Calculations on W3GaAl3Ge2 (C2) with DFT-r2SCAN yield a shear modulus of 114 GPa and a Young's modulus of 284 GPa.
Calculations on the silver magnesium indium telluride AgMgInTe3 (C2221, no. 20) with r2SCAN+rVV10 yield a shear modulus of 13 GPa and a Young's modulus of 36 GPa.
With r2SCAN+U, we obtain for the lead cerium vanadium oxide PbCeV2O8 (I-4, no. 82) a shear modulus of 44 GPa and a Young's modulus of 117 GPa.
Calculations on the titanium cobalt boride TiCo2B4 (Immm, no. 71) with DFT-r2SCAN yield a shear modulus of 204 GPa and a Young's modulus of 495 GPa.
With DFT-r2SCAN, we obtain for CeGeNNi2 (Cmcm, no. 63) a shear modulus of 81 GPa and a Young's modulus of 210 GPa.
Calculations on Ba3Fe2O6 (R-3) with r2SCAN+U yield a shear modulus of 32 GPa and a Young's modulus of 86 GPa.
Calculations on AsTe5Zr4 (Cm, no. 8) with r2SCAN+rVV10 yield a shear modulus of 38 GPa and a Young's modulus of 92 GPa.
Calculations on the magnesium vanadium oxide Mg4VO5 (R-3m, no. 166) with r2SCAN+rVV10 yield a shear modulus of 132 GPa and a Young's modulus of 316 GPa.
With r2SCAN+rVV10, we obtain for cubic Sc2O3 (Ia-3) a shear modulus of 87 GPa and a Young's modulus of 226 GPa. When it is measured, the shear modulus is 90 GPa (cubic, 293 K) and the Young's modulus is 229 GPa (powder, sonic resonance).
Calculations on CdIn2GeAs4 (I-42m) with DFT-r2SCAN yield a shear modulus of 30 GPa and a Young's modulus of 76 GPa.
Calculations on Mo3Al8 intermetallic (C2/m, no. 12) with DFT-r2SCAN yield a shear modulus of 116 GPa and a Young's modulus of 277 GPa.
Calculations on the yttrium scandium nitride YSc5N6 (C2/m, no. 12) with DFT-r2SCAN yield a shear modulus of 156 GPa and a Young's modulus of 373 GPa.
Calculations on La4Rh3 intermetallic (I-43d, no. 220) with DFT-r2SCAN yield a shear modulus of 18 GPa and a Young's modulus of 49 GPa.
Calculations on the zirconium indium silicide Zr15InSi16 (Cm, no. 8) with DFT-r2SCAN yield a shear modulus of 81 GPa and a Young's modulus of 204 GPa.
Calculations on the scandium tin oxide Sc2Sn3O9 (P63/mcm, no. 193) with DFT-r2SCAN yield a shear modulus of 44 GPa and a Young's modulus of 119 GPa.
Calculations on the hafnium iron germanide HfFeGe2 (Pbam, no. 55) with DFT-r2SCAN yield a shear modulus of 82 GPa and a Young's modulus of 206 GPa.
With r2SCAN+D4, we obtain for SSb2Se2 (R-3m, no. 166) a shear modulus of 21 GPa and a Young's modulus of 52 GPa.
With r2SCAN+rVV10, we obtain for AgSbTe (C2/m, no. 12) a shear modulus of 10 GPa and a Young's modulus of 26 GPa.
Calculations on Rh4Pt5 (I4/mmm) with DFT-r2SCAN yield a shear modulus of 102 GPa and a Young's modulus of 268 GPa.
With DFT-r2SCAN, we obtain for CaAl5 intermetallic (P6/mmm, no. 191) a shear modulus of 32 GPa and a Young's modulus of 83 GPa.
With r2SCAN+rVV10, we obtain for the strontium telluride SrTe2 (Pa-3, no. 205) a shear modulus of 7 GPa and a Young's modulus of 20 GPa.
With r2SCAN+D4, we obtain for MoTeSe (Pnma) a shear modulus of 28 GPa and a Young's modulus of 68 GPa.
Calculations on the potassium gadolinium copper oxide KGdCuO3 (P21/m, no. 11) with r2SCAN+U+rVV10 yield a shear modulus of 37 GPa and a Young's modulus of 98 GPa.
Calculations on the lead tungsten selenide PbW17Se36 (P-6m2, no. 187) with r2SCAN+rVV10 yield a shear modulus of 34 GPa and a Young's modulus of 82 GPa.